First-principles data

Within DFT (PBE), a (11-20)-oriented film of ordered Mg0.5Zn0.5O (roughly 8 Å in thickness, a {110} face of the cubic parent, outermost magnesium substituted with germanium) is found to have a calculated Eg (direct) of 2.332 eV.
Within DFT (r2SCAN), the 3C-SiC (110) surface (4.6 Å thick hydrogen-passivated film) is found to have a calculated Eg (direct) of 3.321 eV. As measured, bulk SiC (cubic, F-43m) has a smallest direct gap of 6.0 eV (300 K).
Within HSE06@PBE, the (110) surface of zinc-blende SiGe (space group F-43m) (7.9 Å film, hydrogen-capped) is found to have a calculated Eg (direct) of 1.845 eV.
Within HSE06@PBE, a (110)-oriented film of BaS (t ≈ 11 Å, outermost Ba atoms replaced with Sr) is found to have a calculated Eg (direct) of 2.677 eV.
A sheet of InGaS2 (space group P3m1) (2 layers) was studied in DFT-LDA, where its calculated Eg (direct) equals 1.375 eV.
Within HSE06@PBE, KCaCO3F (space group P-6m2) is found to have a calculated Eg (direct) of 6.104 eV.
AlBN2 (space group R3m) was studied in HSE06@PBE, where its calculated Eg (direct) equals 5.378 eV.
the 2H-LiNbS2 (10-10) surface (5.8-Å-thick slab) was studied in DFT (PBEsol), where its calculated Eg (direct) equals 0.278 eV.
PbSi5 (space group C2/m) was studied in DFT (PBE) (remark: doubtful: the gap is so narrow that the bands may be crossed or inverted), where its calculated Eg (direct) equals 0.032 eV.
Within PBE0@PBE, BN (space group P-6m2) is found to have a calculated Eg (direct) of 6.563 eV. Measurements on BN (hexagonal layered, P63/mmc) find a smallest direct gap of 6.36 eV (film, 300 K, photocurrent excitation spectroscopy).
Within vdW-DF-cx, a sheet of LaI3 (space group R-3) (2 layers) is found to have a calculated Eg (direct) of 2.933 eV.
Within HSE06@PBE, a 2D slab of ordered GaSe0.5S0.5 (space group P6_3mc) (1-layer) is found to have a calculated Eg (direct) of 3.200 eV.
Within PBE0@PBE, the (11-20) surface of CdBeSeTe (space group P3m1) (8.3 Å film) is found to have a calculated Eg (direct) of 3.270 eV.
ordered InP0.5As0.5 (space group P3m1) was studied in GLLB-SC, where its calculated Eg (direct) equals 0.672 eV.
the Au2O3 (010) surface (space group Fdd2) (12.8-Å-thick slab) was studied in HSE06@PBE, where its calculated Eg (direct) equals 1.350 eV.
A sheet of SnO2 (space group P63mc) (2 layers) was studied in HSE06@PBE, where its calculated Eg (direct) equals 4.265 eV. When SnO2 (P42/mnm) is measured, the band gap is 3.7 eV (n-type).